Calculated properties

Calculations on H4MgO2BrCl in Cm, no. 8 (constrained to the H4MnO2BrCl lattice) with MS2 (remark: doubtful) yield a harmonic mean of the directional hole effective masses of 1.607 m₀.
With PET-OMat-S (machine-learned potential), we obtain for Co2NiPt in I4/mmm, no. 139 a B0 of 166 GPa.
Calculations on Cs2SnPbCl3Br3 in Pm, no. 6 (P = 1.5 GPa) with LAK yield a harmonic mean of the directional hole effective masses of 0.219 m₀.
Calculations on Li2NbTaSe6 in R-3, no. 148 with r2SCAN meta-GGA (remark: doubtful: it includes the strain energy of another functional's geometry) yield a ΔEf of -0.89 eV atom⁻¹.
With DFT (PBE), we obtain for G-phase Hf6Ni16Ge7 a computed Eg sampled on the k-grid (possibly larger than the full-zone gap, set to 0 when less than 0.1 eV) of 0.00 eV.
Calculations on VRu in Pm-3m (on the lattice of VFe) with PET-OMat-S (machine-learned potential) (remark: without LO-TO splitting) yield a highest optical phonon frequency at Γ of 215 cm^-1.
With r2SCAN meta-GGA, we obtain for MgAgAs-type ErNiSb (-0.75% equibiaxial strain in (001)) (remark: doubtful) an electronic DOS in a window of about ±0.2 eV centered on the Fermi energy of 1.770 states/eV per atom.
Calculations on high-temperature clinoenstatite (MgSiO3) (uniaxially strained by -0.5% along [100]) with DFT (PBE) (remark: without LO-TO splitting) yield a highest optical phonon frequency at Γ of 1035 cm^-1. Measurements on unstrained MgSiO3 (R-3) find a highest zone-centre phonon of 802 cm⁻¹ (powder, 293 K, Raman spectroscopy).
With DFT (PBE), we obtain for Zn2SSe in P-4m2 (remark: without LO-TO splitting) a highest optical phonon frequency at Γ of 270 cm^-1.
With PET-MAD-S 1.6 (machine-learned potential), we obtain for B5N4P in R3m, no. 160 a single-crystal elastic constant C44 of 265.1 GPa.
Calculations on C15 ZrMo2 in Fd-3m, no. 227 (uniaxially strained by -0.8% along [110]) with r2SCAN meta-GGA yield a cell volume per atom of 18.2 Å^3/atom. As measured, unstrained ZrMo2 (Fd-3m) has a volume of 18.36 Å³/atom (diffraction).
With vdW-DF-cx, we obtain for Bi2RuFeO6 in R3, no. 146 (+2% equibiaxial strain in (0001)) a total magnetic moment per atom of 0.37 μB/atom.
With DFT (PBEsol), we obtain for Cd3Mg3SSe5 in P3m1, no. 156 a computed bandgap energy of 0.99 eV.
With PET-OMat-S (machine-learned potential), we obtain for PbSiGe2 in R3m, no. 160 a modulus of rigidity (Hill average) of 23.12 GPa, an aggregate Young's modulus Y (VRH) of 59.44 GPa, a single-crystal elastic constant C11 of 76.92 GPa, a single-crystal elastic constant C12 of 30.50 GPa, a single-crystal elastic constant C13 of 29.02 GPa and a single-crystal elastic constant C33 of 84.81 GPa.
With r2SCAN meta-GGA, we obtain for AuAlTe2 in P-3m1, no. 164 a cell volume per atom of 24.5 Å^3/atom.
With DFT (PBE), we obtain for YTiZr2 in P3m1 (-1% biaxial strain in the (0001) plane) a cell volume per atom of 23.4 Å^3/atom.